First-principles data

Task: estimate the HSE06@PBE result for h-BN (P63/mmc) (+3.6% shear strain between [1-100] and [11-20]).
Answer: computed lowest direct band-gap energy E_dir 4.843 eV
In experiments on BN (hexagonal (h-BN), P63/mmc), the smallest direct gap is 6.4 eV (film, 300 K, photocurrent spectroscopy).

Q: What does WC give for chalcopyrite copper gallium diselenide?
A: The lowest optical phonon frequency at Γ (imaginary shown as negative) is 48.67 cm-1.

Q: What does r2SCAN meta-GGA give for octalithium stannate (Li₈SnO₆) (#185)?
A: The elastic modulus C33 is 131.8 GPa, the elastic modulus C44 is 56.56 GPa, the Poisson's ratio (Hill) is 0.247, the polycrystalline longitudinal sound velocity is 6.729 km s⁻¹, the transverse wave speed c_T in a polycrystalline solid is 3.902 km s⁻¹ and the Debye characteristic temperature from elastic data is 602.0 K.

Q: What does GLLB-SC give for In2AlN3 (P-3m1)?
A: The computed electronic band gap is 1.79 eV.

Task: estimate the DFT (PBE) result for Cs2PbSnICl5 (Pmmm).
Answer: lattice parameter a 5.669 Å, unit cell dimension b 6.159 Å, c-axis lattice parameter 11.34 Å, theoretical density 3.756 g/cm3 and average nearest-neighbor distance 3.066 Å

Q: What does DFT (PBEsol) give for Au₂LiNaGe₂ (#44) (under biaxial strain of +2.4% in the (100) plane, other dimensions fixed)?
A: The density of states within about 0.2 eV of the Fermi energy is 0.268 states/eV per atom, the strain energy E_s is 8.004 meV/atom and the average in-plane normal stress (+ tensile, − compressive) is 2.865 GPa.

Task: estimate the PET-OMAD-S (machine-learned potential) result for Mg₂GeSiN₄ (#7) (uniaxially strained by +3.6% along [100]).
Answer: volume per atom 11.5 Å³ per atom

Q: What does r2SCAN meta-GGA give for SrCo2As2 (I4/mmm) (+6.75% shear strain between [001] and [110])?
A: The total magnetic moment per atom is 0.24 μB per atom.

Task: estimate the DFT (PBEsol) result for a two-dimensional structure of TiMoSe₃Te (lattice parameters set to ZrTiSe₃Te values).
Answer: density of states within about 0.2 eV of the Fermi energy 0.695 states/eV per atom

Task: estimate the DFT (PBEsol) result for W₂Ta (#139).
Answer: density of states within about 0.2 eV of the Fermi energy 0.388 states/eV per atom and average Fermi velocity 8.139 10⁵ m/s

Q: What does DFT (PBEsol) give for Mn₂Co₃S₂ (#166) (-1.5% (0001) biaxial strain)?
A: The total magnetic moment per atom is 1.03 μB per atom.

Q: What does HSE06 hybrid DFT give for Pb2TiTaO6 (P4/mmm) (remark: doubtful)?
A: The total magnetic moment per atom is 0.00 μB per atom.

Task: estimate the PBE+D4 result for Bi₄AlCdSr₂ (#119) (-4.5% (001) biaxial strain).
Answer: density of states within about 0.2 eV of the Fermi energy 0.363 states/eV per atom

Q: What does r2SCAN meta-GGA give for PbAlZr₃Hf₃ (#148)?
A: The theoretical density is 9.989 g/cm3, the average nearest-neighbor distance is 2.835 Å, the lattice parameter a is 7.886 Å, the c-axis lattice parameter is 19.32 Å and the average distance from the Pb site to its 12 nearest neighbors is 3.128 Å.

Q: What does PBE0 give for GaNaTe₂ (#140) (pressure: 1 GPa)?
A: The computed lowest direct band-gap energy E_dir is 1.624 eV.

Task: estimate the r2SCAN meta-GGA result for Ta5V2C6Si (R3m) (+3% biaxial strain in the (0001) plane).
Answer: ε_⊥ (normal to the (0001) plane) -2.384 %